MACE-MPA-0 (machine-learned potential) gives Al1 Mn2 Sb1 (P2_1, No. 4) (remark: without LO-TO splitting) a top zone-centre optical mode of 298 cm^-1.

PBE+U gives Eu3AlP3 (Cmce) a net spin moment of 3.00 μB per atom.

DFT-r2SCAN gives B2 CuZr (-1.6% [110] uniaxial strain) a calculated Eg of 0.00 eV.

DFT-r2SCAN gives a 2D form of Cd1 I2 an IP of 6.70 eV.

PW91 predicts that C1 Ge5 Si6 (P3m1, No. 156) (at a pressure of 4 GPa) has an electronic density of states near the Fermi level (within about 0.4 eV) of 0.084 states/eV per atom.

PET-OMAD-S (machine-learned potential) gives C1 N1 Nb2 (Amm2, No. 38) a V/N of 10.8 A^3/atom.

HSE06@PBE gives As2 Se3 (C2/m, No. 12) (+2% [001] uniaxial strain) a calculated minimum direct band gap of 1.137 eV. When unstrained As2 Se3 (phase not stated) is measured, the smallest direct gap is 2.0 eV (single crystal, 300 K, optical absorption).

DFT-r2SCAN gives Pt1 V3 (Pm-3n, No. 223) (lattice parameters set to Ti3Pt values) a net spin moment of 0.00 μB per atom.

GW (G₀W₀@LDA) gives Mo1 S1 Se1 (P-6m2, No. 187) (remark: doubtful) a calculated minimum direct band gap of 1.006 eV.

DFT-PBE gives Cr4 Cu1 S8 V1 (F-43m, No. 216) (ε_biax = -3% in the (001) plane) (remark: not the ground state) a D_calc of 4.012 g/cm3, a nearest-neighbor distance averaged over all atoms of 2.301 angstrom, a d_min(Cr–first shell) of 2.346 angstrom, a maximum distance from Cr to its first-shell neighbors of 2.449 angstrom and an εzz (z normal to the (001) plane) of 3.025 %.

MACE-MPA-0 (machine-learned potential) predicts that AgGaSn (I4mm) has a lowest zone-center optical phonon frequency (negative if imaginary) of 26.12 cm^-1.

PET-OMat-S (machine-learned potential) predicts that Ba1 Cl1 P1 Sn1 (R3m, No. 160) (remark: without LO-TO splitting) has a top zone-centre optical mode of 242 cm^-1.

DFT (LDA) gives ZrWSiN (R3m) (at 20 GPa) a V/N of 12.7 A^3/atom.

r2SCAN+rVV10 gives Pd1 S4 Zr1 (P2/m, No. 10) (ε_biax = +2.4% in the (100) plane) (remark: without LO-TO splitting) a top zone-centre optical mode of 328 cm^-1.

DFT-PBEsol gives a 2D form of I1 P1 Zr1 a lattice parameter a of 3.839 angstrom, a nearest-neighbor distance averaged over all atoms of 2.687 angstrom, a distance between the outermost atomic planes of 3.253 angstrom, a d_min(P–first shell) of 2.517 angstrom and a maximum distance from P to its first-shell neighbors of 2.517 angstrom.

DFT-PBEsol gives N2 Te1 (P6_3/mmc, No. 194) (lattice parameters set to WN2 values) a lowest zone-center optical phonon frequency (negative if imaginary) of -141.6 cm^-1.

PET-OMAD-S+D3(BJ) (machine-learned potential) gives Al3 Ga1 N6 Sc2 (P3m1, No. 156) an E_f of -1.49 eV/atom.

LAK predicts that Mo1 N2 Ti1 (P4/mmm, No. 123) (lattice parameters set to ZrTiN2 values) has an electronic density of states near the Fermi level (within about 0.2 eV) of 0.695 states/eV per atom and a ⟨vF⟩ of 4.662 10⁵ m/s.

PET-OMat-S (machine-learned potential) gives Ba2 O6 Sn1 Ti1 (P4/mmm, No. 123) (ε_biax = +1% in the (110) plane) an E_strain of 2.622 meV/atom and an average in-plane stress (tensile positive) of 2.967 GPa.

DFT-PBE predicts that Cr1 N4 Ti1 Zr2 (P2/m, No. 10) has a net spin moment of 0.00 μB per atom.

SevenNet-0 (machine-learned potential) predicts that Nb3Ru8Al (R3m) (remark: without LO-TO splitting) has a top zone-centre optical mode of 352 cm^-1.

CHGNet 0.3.0+D3(BJ) (machine-learned potential) predicts that tetragonal BaTiO3 (ε_biax = +0.75% in the (100) plane) has a V/N of 13.2 A^3/atom. In experiments on unstrained BaTiO3 (P4mm), the volume is 12.81 Å³/atom (298 K, diffraction).

PET-MAD-S 1.6 (machine-learned potential) gives Pb5 S1 Te4 (I4/mmm, No. 139) (shear strain of +1.12% between the [001] and [100] directions) an E_strain of 0.106 meV/atom and a shear stress component of 0.099 GPa.

r2SCAN+rVV10 predicts that Mo1 Nb1 S3 Se1 (P3m1, No. 156) has an electronic density of states near the Fermi level (within about 0.2 eV) of 0.436 states/eV per atom.

DFT (LDA) gives Cu1 Na1 S1 (P4/nmm, No. 129) a shear modulus (VRH average) of 31.28 GPa, a Hill-averaged Young's modulus of 80.36 GPa, a single-crystal elastic constant C11 of 123.1 GPa, a single-crystal elastic constant C12 of 24.66 GPa and a single-crystal elastic constant C13 of 42.06 GPa.

MACE-MPA-0+D3(BJ) (machine-learned potential) gives N8 Si3 Zr3 (P-6, No. 174) a single-crystal elastic constant C44 of 12.95 GPa, a Hill-averaged Poisson ratio of 0.433, a speed of sound (longitudinal, polycrystalline) of 5.652 km/s, a vt (polycrystal) of 1.945 km/s and a Debye temperature ΘD from the average sound velocity of 279.1 K.

SevenNet-0 (machine-learned potential) gives Cu1 Na3 O3 (P4_2/mnm, No. 136) (ε_biax = -0.75% in the (110) plane) a V/N of 13.6 A^3/atom. In experiments on unstrained Cu1 Na3 O3 (Cmce), the volume is 12.85 Å³/atom (diffraction).

SevenNet-0 (machine-learned potential) predicts that hübnerite (MnWO4) has a V/N of 12.2 A^3/atom. When MnWO4 (P2/c) is measured, the volume is 11.58 Å³/atom (diffraction).

PBEsol+D3 gives Cd1 Hg1 S1 Se1 (P3m1, No. 156) a shear modulus (VRH average) of 13.93 GPa, a Hill-averaged Young's modulus of 39.26 GPa, a single-crystal elastic constant C11 of 96.59 GPa, a single-crystal elastic constant C12 of 68.22 GPa and a single-crystal elastic constant C13 of 57.31 GPa.

DFT-PBEsol predicts that cubic PbTiO3 has a calculated minimum direct band gap of 1.607 eV.

r2SCAN+D3(BJ) predicts that Mo3 S6 Se2 W1 (Pmm2, No. 25) has a V/N of 18.6 A^3/atom.

PBE+D3(BJ) gives Ga2 In2 S1 Se3 (P3m1, No. 156) an E_f of -0.52 eV/atom.